First-principles data

MACE-MPA-0 (machine-learned potential) run on tetragonal AuCuFe2Bi2 [P-4m2] (remark: doubtful: it relaxed to a cell whose proportions differ from the given one's by over 8%; without LO-TO splitting) finished: ω_max(Γ) = 187 cm⁻¹
DFT (PBE) run on tetragonal AlNbO4 [P-4m2] finished: theoretical energy gap = 2.10 eV
r2SCAN+rVV10 run on Li5Cl4Br [I4/mmm] finished: hole effective mass (harmonic mean over directions) = 1.002 mₑ
DFT (PBE) run on rhombohedral ordered Ga0.2Al0.8P0.2As0.8 [R3m], biaxially strained by +1% in the (0001) plane (remark: without LO-TO splitting) finished: ω_max(Γ) = 421 cm⁻¹
DFT (LDA) run on 1T-TiSe2, at a pressure of 0.5 GPa finished: volume per atom = 19.5 Å³/atom [observed: TiSe2 (P-3m1) at ambient pressure: volume = 21.60 Å³/atom (diffraction)]
DFT (r2SCAN) run on cubic Ti4CN3 [Pm-3m], at a pressure of 7.5 GPa finished: D(E) averaged from about 0.2 eV below to about 0.2 eV above E_F = 0.355 states/eV per atom, Hill-averaged shear modulus G_H = 228.7 GPa, VRH Young's modulus = 554.2 GPa, elastic modulus C11 = 689.7 GPa, elastic modulus C12 = 135.7 GPa, elastic modulus C44 = 201.1 GPa
DFT (PBEsol) run on Ag4Bi [Ccce] finished: volume per atom = 20.7 Å³/atom
DFT (PBEsol) run on cubic vacancy-ordered double perovskite Rb2SnI6 finished: heat of formation = -1.09 eV per atom
DFT (r2SCAN) run on MoReSe4, isolated sheet finished: vacuum work function = 4.46 eV
PET-OMat-S (machine-learned potential) run on monoclinic TiNi3GeSi3 [Pm], biaxially strained by +4.5% in the (001) plane (remark: doubtful: it relaxed to a cell whose proportions differ from the given one's by over 8%) finished: volume per atom = 13.8 Å³/atom
optB88-vdW run on rhombohedral LiInNCl [R3m] finished: theoretical E_g^dir = 0.985 eV
DFT (PBEsol) run on monoclinic Hf3Si3N8 [C2] finished: conduction-band effective mass = 0.63 mₑ
HSE06@PBE run on Mg2CdZn3O6 [P3m1] finished: theoretical E_g^dir = 1.849 eV
DFT (PBE) run on orthorhombic Ga2AlSb3 [Imm2], at a pressure of 1.5 GPa finished: unit-cell edge length a = 4.369 Å, b lattice parameter = 13.06 Å, c = 6.138 Å, mass density = 5.040 g/cm3, average nearest-neighbour interatomic distance = 2.663 Å, d_min(Ga–first shell) = 2.662 Å
DFT (PBEsol) run on Rb2AgInCl6 double perovskite finished: mass density = 3.689 g/cm3, average nearest-neighbour interatomic distance = 2.754 Å, unit-cell edge length a = 10.30 Å, average nearest-neighbor distance at the 12-coordinate Rb site = 3.641 Å
DFT (r2SCAN) run on wurtzite GaP finished: hole effective mass (harmonic mean over directions) = 0.275 mₑ, Hill-averaged shear modulus G_H = 55.32 GPa, VRH Young's modulus = 137.8 GPa, elastic modulus C11 = 170.9 GPa, elastic modulus C12 = 57.85 GPa [observed: GaP (F-43m): hole mass = 0.5 m_e (298 K), shear modulus = 55.3 GPa (isotropic average of measured elastic constants); GaP (zincblende, F-43m): Young's modulus = 142.9 GPa (isotropic polycrystal average)]
DFT (PBEsol) run on hexagonal ordered W0.5Mo0.5N [P63/mmc], biaxially strained by +0.8% in the (0001) plane finished: volume per atom = 10.0 Å³/atom
PBE0@PBE run on Na2Ba6BiSbO12 [R-3] finished: theoretical E_g^dir = 4.782 eV
optB88-vdW run on rocksalt HfC [Fm-3m] finished: bulk elastic modulus = 241 GPa [observed: bulk modulus = 241 GPa (298 K)]
PET-MAD-S 1.6 (machine-learned potential) run on monoclinic ordered TiTa0.5Nb0.5Si4 [Cm], uniaxial strain ε = +1% along [001] finished: volume per atom = 14.4 Å³/atom
DFT (PBE) run on BiSbS3, isolated sheet (remark: without LO-TO splitting) finished: ω_max(Γ) = 267 cm⁻¹
WC run on orthorhombic OsC2 [Pmmn] finished: D(E) averaged from about 0.4 eV below to about 0.4 eV above E_F = 0.317 states/eV per atom
DFT (PBEsol) run on tetragonal InSe [I4/mcm], constrained to the InTe lattice (remark: without LO-TO splitting) finished: ω_max(Γ) = 213 cm⁻¹ [observed: unstrained InSe (γ (3R), R3m): highest zone-centre phonon = 225 cm⁻¹ (single crystal, A1 nonpolar mode, Raman scattering)]
r2SCAN+rVV10 run on hexagonal ordered W0.5Mo0.5PBr [P-6m2], at a pressure of 1 GPa finished: D(E) averaged from about 0.2 eV below to about 0.2 eV above E_F = 0.979 states/eV per atom